According to HSE, a neutral Ti vacancy (site 1 of 2) in Ti2PdSi2 [C2/m] (30-atom cell) has an average DOS within approximately ±0.4 eV of the Fermi level of 0.422 states/eV per atom. At the mBEEF level, a neutral Co vacancy in HfCoNi4 [F-43m] (24-atom cell) shows an average DOS within approximately ±0.4 eV of the Fermi level of 0.703 states/eV per atom, a spin polarisation near the Fermi level of -28.49 %, a total spin magnetic moment of the cell of 8.981 Bohr magnetons and a maximum atom-resolved spin moment of 1.814 Bohr magnetons. According to r²SCAN, N_{O} (site 1 of 6) in CoI₂O₆ [P2₁] (1/24 substitution) has a substitutional energy of 3.89 eV. According to MS-B86bl, a neutral Mo vacancy in MoSn2 [I4/mcm] (24-atom cell) has an average DOS within approximately ±0.4 eV of the Fermi level of 0.581 states/eV per atom. According to HSE, Asᵢ[0] in AsMoP₃Ta₃ [Amm2] (supercell of 24 atoms) (remark: doubtful: the average over energy may be far from the value at the Fermi level itself, and can even change the other way) has an average DOS within approximately ±0.4 eV of the Fermi level of 0.302 states/eV per atom. According to r²SCAN, the (112̄0) surface plane of AgCo₃Ir₂ [P3m1] (film thickness 4.0 Å) has a net magnetic moment μ of 1.23 μ_B/atom. According to SCAN+rVV10, a neutral Rh vacancy in a sheet of RhTeBr (36-atom cell, from the pure elements) (remark: doubtful: it includes the strain energy of another functional's geometry) has a defect formation energy of 1.97 eV. According to HSE, Cu_{Zn}[0] (site 3 of 3) in Cu₃La₂MgZn₄ [P4̄m2] (vs. pure elements, 30 atoms/cell) (remark: doubtful: it includes the strain energy of another functional's geometry) has a defect formation energy of 0.13 eV. According to r²SCAN, Ag₂Ca₃F₈ [P2/m] has a volume per atom of 18.1 Å³ per atom. At the TM level, AlB2-type MgB2 [P6/mmm] shows an average DOS within approximately ±0.4 eV of the Fermi level of 0.227 states/eV per atom. According to HSE, the (100) surface plane of Cd₂MgS₂Se [Imm2] (film thickness 6.2 Å) has a surface formation energy of 0.46 J/m^2. At the HSE level, N substituting for B in Mg2Sc2Ir4B [I4/mmm] (1 in 4) shows an average DOS within approximately ±0.4 eV of the Fermi level of 0.171 states/eV per atom. At the r²SCAN level, V_{Al}[0] (site 1 of 3) in Al₃Ga₃InN₇ [R3m] (supercell of 42 atoms) (remark: doubtful: the moment doesn't fit the electron count, so bands are partly filled on this k-mesh) shows a theoretical largest gap near EF of 0.511 eV and a theoretical E_gap (HOMO-LUMO) of 0.000 eV. At the HSE06+D3(BJ) level, HfSe₄Te₂VZr [P1] shows a theoretical VBM–CBM gap of 0.00 eV. At the HSE12 level, HfS₃Se₃TiZr [R3] shows a theoretical VBM–CBM gap of 1.21 eV. At the HSE12 level, Al₃Co₄Ta [I4/mmm] shows a theoretical VBM–CBM gap of 0.00 eV. According to WC, Ir_{Sr} in Cu₂O₂Sr [I4₁/amd] (dopant: Ir, 25%) has a theoretical largest gap near EF of 0.969 eV and a theoretical E_gap (HOMO-LUMO) of 0.000 eV. Experimentally, undoped Cu2O2Sr (I41/amd) has a band gap of 3.3 eV (298 K). According to GGA-PBEsol, the (112̄0) surface plane of Co₂Cu₄NiPt [P3m1] (film thickness 3.8 Å) has a net magnetic moment μ of 0.56 μ_B/atom. According to r²SCAN, a neutral S-on-Se antisite (site 2 of 3) in Mg2Pb5S4Se3 [R3m] (42-atom cell, from the pure elements) has a defect formation energy of -0.13 eV. According to HSE, Au_{Pt} in Pd₃Pt [P6̄m2] (dopant: Au, 11.1%) has an average DOS within approximately ±0.4 eV of the Fermi level of 1.283 states/eV per atom. According to r²SCAN, Ba₄Cu₈Se₃Te₅ [Pm] has an electron effective mass of 0.49 m_0. According to PBEsol+DMFT, Pd_{Zn} in stannite copper zinc germanium sulfide [I4̄2m] (1/5 substitution) has a highest long-lived on-site d-electron moment in the paramagnetic (PM) phase of 0.065 Bohr magnetons and a maximum short-time (τ = 0) d-shell moment of 0.534 Bohr magnetons. At the GGA-PBEsol level, GeIrPr [Pnma] shows an average DOS within approximately ±0.4 eV of the Fermi level of 2.086 states/eV per atom, a spin polarisation near the Fermi level of 79.66 % and a maximum atom-resolved spin moment of 1.945 Bohr magnetons. At the WC level, the (100) surface plane of Al₂La₃Sn₂ [Immm] (film thickness 11.0 Å) shows an average DOS within approximately ±0.2 eV of the Fermi level of 0.993 states/eV per atom. At the HSE level, the (010) surface plane of Al₃Zn [C2/m] (film thickness 8.4 Å) shows an average DOS within approximately ±0.2 eV of the Fermi level of 0.341 states/eV per atom. At the r2SCAN+D3(BJ) level, a sheet of HfSHBr [R3m] (2 layers) (remark: doubtful: the result may have an error that comes from the set-up or the analysis) shows an electron effective mass of 2.91 m_0. According to HSE12, the (001) surface plane of Ta₃W₄ [I4/mmm] (film thickness 11.3 Å) has an average DOS within approximately ±0.2 eV of the Fermi level of 0.522 states/eV per atom. At the HISS level, S₅SeSn₄Te₂ [Pm] shows an average DOS within approximately ±0.4 eV of the Fermi level of 0.129 states/eV per atom. At the GGA-PBEsol level, Al₇Pd₂Y₃ [R3̄m] shows a formation energy of -0.72 eV/atom. At the GGA-PBEsol level, HgS (mercury sulfide) [Cm] shows a volume per atom of 25.5 Å³ per atom. In experiments on HgS (F-43m), the volume is 25.05 Å³/atom (diffraction). According to MS0, AsBa₃Hf₃P₅ [Cm] (remark: doubtful: it includes the strain energy of another functional's geometry) has a formation energy of -1.17 eV/atom. According to r²SCAN, the (110) surface plane of CaLa₅Mg₄ [P4/mmm] (film thickness 11.1 Å) has an electron work function of 3.00 eV.